DFT results

- Li₂CoO₂ (No. 164): HSE calculated E_gap 4.24 eV
- rock-salt MnO: HSE calculated E_gap 2.94 eV; vs experimental value: band gap = 4.13 eV (powder, UV-vis spectroscopy)
- InNbO₃ (No. 12): an optimally tuned hybrid with spin-orbit coupling calculated E_gap 3.14 eV
- Bi4Ge5IrO18 (Pm): HSE calculated E_gap 2.43 eV